First-principles data

When fcc palladium is calculated with r²SCAN, the volume is 14.9 Å³/atom. Experiment gives it a volume of 14.75 Å³/atom (diffraction). We ran GGA-PBE on NaScMn2O6 in I-42m, no. 121 (remark: not the ground state; doubtful) and found that its formation energy is -2.06 eV/atom. When ordered Mg2Si0.5Ge0.5 in R-3m, no. 166 (+1.6% biaxial strain in (0001), no Poisson relaxation) is calculated with GLLB-SC, the theoretical smallest direct gap is 1.229 eV. We ran GGA-PBEsol on YAuOSe in R3m and found that its density is 8.557 g/cm³, its mean distance to the nearest neighbour is 2.384 Å, its lattice constant a is 3.994 Å, its lattice constant c is 16.05 Å and its mean distance from the Au site to its 6 nearest neighbours is 2.805 Å. We ran GGA-PBEsol on SrSnSe2 in Fd-3m, no. 227 (remark: doubtful: it includes the strain energy of another functional's geometry) and found that its formation energy is -1.19 eV/atom. When KCoO2 in Cmme, no. 67 (under biaxial strain of +3% in the (001) plane) is calculated with LDA, the largest spin moment on one atom is 2.232 μB, the energy relative to the unstrained cell is 15.35 meV/atom and the mean in-plane stress, positive in tension is 6.036 GPa. We ran GGA-PBE on GaHg in P213 (on the lattice of AgHg) and found that its density of states within about 0.2 eV of the Fermi level is 0.413 states/eV per atom. When Ag3CuIn8 in C222, no. 21 (under biaxial strain of -1.5% in the (001) plane) is calculated with GGA-PBE (remark: doubtful), the density of states within about 0.4 eV of the Fermi level is 0.335 states/eV per atom and the energy relative to the unstrained cell is 4.520 meV/atom. We ran PBE+D3(BJ) on WMo3S4Se4 in P3m1 (-1.5% uniaxial strain along [11-20]) and found that its energy relative to the unstrained cell is 2.761 meV/atom and its uniaxial stress, positive in tension is -3.169 GPa. We ran GGA-PBE on ordered Mg0.2Cd0.4Zn0.4O in C2/m, no. 12 (remark: doubtful: the gap is so narrow that the bands may be inverted) and found that its electron effective mass is 0.16 m_e. When cadmium(II) chloride in R-3m, no. 166 (+4.5% biaxial strain in (0001), no Poisson relaxation) is calculated with PBE+D3(BJ), the lowest optical phonon at the zone centre (negative if imaginary) is 120.1 cm⁻¹, the mean electronic relative permittivity is 3.328, the long-wavelength refractive index (mean over directions) is 1.824 and the birefringence (extraordinary less ordinary index) is -0.218. In the lab, unstrained CdCl2 (R-3m) shows a refractive index of 1.714 (at 589 nm, least principal value). We ran PET-MAD-S 1.6 (machine-learned potential) on zinc-blende cadmium telluride and found that its volume is 35.2 Å³/atom. Experiment gives CdTe (F-43m) a volume of 34.01 Å³/atom (diffraction). When C14 HfFe2 in P63/mmc, no. 194 (+1.5% [0001] uniaxial strain) is calculated with GGA-PBE (remark: doubtful), the density of states within about 0.4 eV of the Fermi level is 0.870 states/eV per atom. When TiTaO4 in Pmn21, no. 31 is calculated with GGA-PBE, the volume is 11.5 Å³/atom. We ran LDA on a 2D sheet of sodium tetrachlorobismuthate and found that its theoretical band gap is 2.71 eV. When Ta2NbRu3 in P4/mmm is calculated with r²SCAN, the volume is 15.9 Å³/atom. We ran GGA-PBEsol on AlB2P2As in P3m1 and found that its volume is 15.0 Å³/atom. We ran PET-MAD-S 1.6 (machine-learned potential) on Sr2Cu3InO7 in Pmmm, no. 47 (P = 4 GPa) and found that its volume is 11.8 Å³/atom. When CsCl-type CoSi in Pm-3m (+3.6% biaxial strain in the (111) plane) is calculated with GGA-PBE, the lattice constant a is 2.824 Å, the density is 6.434 g/cm³, the mean distance to the nearest neighbour is 2.338 Å, the shortest distance from Si to its first shell of neighbours is 2.338 Å, the longest distance from Si to its first shell of neighbours is 2.481 Å and the strain normal to the (111) plane is -3.054 %. As measured, unstrained CoSi (cubic, P213) has a density of 6.65 g/cm³. When h-scandium mononitride in P63/mmc, no. 194 is calculated with HSE06, the theoretical smallest direct gap is 2.278 eV. Experimentally, ScN (rock-salt, Fm-3m) has a smallest direct gap of 2.1 eV. When CrFeB8 in P2/m (-3% uniaxial strain along [100]) is calculated with GGA-PBE (remark: doubtful), the density of states within about 0.2 eV of the Fermi level is 0.153 states/eV per atom. We ran HSE06 on LuInN2 in P3m1 and found that its theoretical band gap is 1.99 eV. We ran GGA-PBE on Mn6Os7Ga16 in Fm-3m, no. 225 and found that its formation energy is -0.02 eV/atom. We ran vdW-DF2 on ordered InSb0.6As0.4 in I-4m2, no. 119 (under biaxial strain of -1.5% in the (001) plane) and found that its volume is 37.0 Å³/atom. We ran PET-OMAD-S (machine-learned potential) on ordered MgS0.5Se0.5 in P3m1, no. 156 (remark: without LO-TO splitting) and found that its highest zone-center phonon is 324 cm-1. When CaSrFeBiO6 in F-43m, no. 216 is calculated with GGA-PBEsol (remark: not the ground state), the theoretical band gap is 0.00 eV. We ran GW (G₀W₀@PBE) on B2CSe in P3m1, no. 156 and found that its theoretical band gap is 1.41 eV. When a 2D sheet of W2MoS3Se3 (uniaxial ΔL/L_0 = +2.4% along the in-plane direction orthogonal to a shortest lattice vector) is calculated with BLYP, the theoretical smallest direct gap is 1.492 eV. We ran r²SCAN on Zr2CN in P4/mmm (-1.5% uniaxial strain along [001]) and found that its volume is 12.4 Å³/atom. When wurtzite zinc(II) selenide in P63mc, no. 186 is calculated with r²SCAN, the volume is 22.8 Å³/atom. In experiments on it, the volume is 22.39 Å³/atom (diffraction). When theta-aluminum oxide (P = 5 GPa) is calculated with GGA-PBEsol, the lattice constant a is 11.71 Å, the lattice constant b is 2.908 Å, the lattice constant c is 5.624 Å, the density is 3.645 g/cm³, the mean distance to the nearest neighbour is 1.787 Å and the shortest distance from O to its first shell of neighbours is 1.760 Å. In the lab, Al2O3 (C2/m) shows a = 11.795, b = 2.91, c = 5.621 Å (powder, diffraction structure refinement, on the paper's own axes). In the lab, Al2O3 (θ, C2/m) at ambient pressure shows a density of 3.56 g/cm³ (293 K). We ran GGA-PBE on Sr6CN2Se in P4/mmm, no. 123 (remark: without LO-TO splitting) and found that its highest zone-center phonon is 437 cm-1.